Simulation summary

Q: What does PBE give for lanthanum aluminate in R-3, #148?
A: The volume is 13 Å³ per atom.
In experiments on LaAlO3 (Pm-3m), the volume is 11.11 Å³/atom (diffraction).

Task: estimate the PBE result for ZnCd2N2 in I4/mmm, #139.
Answer: volume 15 Å³ per atom

Q: What does PET-OMAD-S (machine-learned potential) give for CdSn3S2Se2 in R-3m (-1% biaxial strain in the (0001) plane)?
A: The volume is 24 Å³ per atom.

Q: What does PBE give for Ni6Co6YB6 in R-3m, #166?
A: The volume is 10 Å³ per atom.

Q: What does LDA give for Ta3VC4 in Pmmm?
A: The volume is 10 Å³ per atom.

Q: What does PBEsol give for CoFe in Amm2?
A: The volume is 11 Å³ per atom.
Experiment gives CoFe (Pm-3m) a volume of 11.66 Å³/atom (diffraction).

Q: What does PBE give for Ni2RuFe in Fm-3m, #225 (remark: not the ground state; doubtful)?
A: The volume is 12 Å³ per atom.

Q: What does MACE-MPA-0+D3(BJ) (machine-learned potential) give for BST50 in R3m, #160?
A: The volume is 13 Å³ per atom.

Task: estimate the PBEsol result for CuNi in Pmmn, #59 (biaxial ε∥ = +1.5%, (001) plane).
Answer: volume 11 Å³ per atom

Q: What does PW91 give for Zn2SSe in R3m, #160 (uniaxial [0001] strain of -1.2%)?
A: The volume is 22 Å³ per atom.

Task: estimate the PBE result for Al4Ti8CN3 in P2/m, #10 (biaxial ε∥ = +1%, (001) plane).
Answer: volume 14 Å³ per atom

Q: What does MACE-MPA-0 (machine-learned potential) give for BeCdSSe in P3m1, #156?
A: The volume is 21 Å³ per atom.